First-principles data

| compound | space group | case | measured | functional | volume per atom [Å³/atom] |
|---|---|---|---|---|---|
| In5P3Sb2 | No. 160 | - | - | PET-OMAD-S (machine-learned potential) | 28.8 |
| PdNiSi4 | R-3m | - | - | OFR2 | 14.5 |
| Mo2Nb2CN3 | No. 25 | - | - | PET-OMat-S (machine-learned potential) | 10.7 |
| OsGa3 | No. 136 | +1.2% biaxial strain parallel to (001) | - | DFT (PBEsol) | 17.8 |
| PbSi7 | Cmm2 | - | - | DFT-LDA | 23.2 |
| Mn4ZnAl | Cmmm | - | - | HSE06 hybrid DFT | 11.3 |
| wurtzite-kesterite copper zinc silicon sulfide | - | +1.2% biaxial strain parallel to (100) | unstrained Cu2ZnSiS4 (Pmn21): volume 18.26 Å³/atom (296 K, diffraction) | SevenNet-l3i5 (machine-learned potential) | 18.6 |
| CaScZn4 | Pmmm | - | - | PET-MAD-S 1.6 (machine-learned potential) | 18.7 |
| Ba2SrCa7Cd2 | No. 107 | - | - | r2SCAN+SOC | 42.2 |
| ScZn3 | No. 194 | - | - | r2SCAN meta-GGA | 16.1 |
| RbNa2H3 | No. 71 | [001] axis strained uniaxially by -0.75% | - | r2SCAN meta-GGA | 18.3 |
| MgCd3Te4 | No. 215 | - | - | DFT-LDA | 33.1 |
| LiNbO3-type zinc metatitanate | No. 161 | -1.5% biaxial strain parallel to (0001) | - | DFT (PBEsol) | 10.0 |
| TiMnRhGe | No. 216 | +0.8% biaxial strain parallel to (001) | - | r2SCAN meta-GGA | 13.2 |
| Mg2SeTe | R-3m | -1.6% biaxial strain in the (0001) plane | - | r2SCAN meta-GGA | 22.7 |
| ZnGeAsSb | No. 9 | - | - | HSE06 hybrid DFT | 25.6 |
| Ag2Ni3Sn2 | No. 166 | - | - | r2SCAN+rVV10 | 15.5 |
| Al2TaC3 | No. 164 | - | - | DFT (PBEsol) | 10.2 |
| NiPtAl2 | No. 225 | - | - | r2SCAN meta-GGA | 13.2 |
| CsLaHgBr6 | No. 149 | at a pressure of 1 GPa | - | r2SCAN meta-GGA | 39.3 |
| Hf3S3SeTe2 | No. 157 | - | - | vdW-DF3-opt1 | 24.9 |
| Ag3AsSe4 | No. 215 | - | - | r2SCAN meta-GGA | 26.1 |
| Y2ZrIr3 | P-3m1 | - | - | PET-OMat-S (machine-learned potential) | 19.5 |
| NaGaSe2O8 | No. 12 | - | - | HSE12s | 13.3 |
| Y2AlSi2 | No. 71 | - | volume 20.17 Å³/atom (diffraction) | DFT (PBEsol) | 19.8 |
| CaC4O4 (calcium squarate) | No. 141 | - | - | BEEF-vdW | 14.1 |
| BSiPN4 | No. 146 | +1.5% biaxial strain parallel to (10-10) | - | PBEsol+D3 | 12.2 |
| NiAs-type BaO | P63/mmc | - | - | vdW-DF-C09 | 20.1 |
| Ba4P2O | Cmce | - | - | MACE-MPA-0 (machine-learned potential) | 32.3 |
| Sr4SiGeO8 | F222 | - | - | SevenNet-0 (machine-learned potential) | 16.1 |
| Pb7Sn3 | No. 12 | - | - | PET-OMAD-S (machine-learned potential) | 28.9 |
| KBiO2 | No. 15 | - | volume 18.92 Å³/atom (diffraction) | PET-OMAD-S (machine-learned potential) | 18.7 |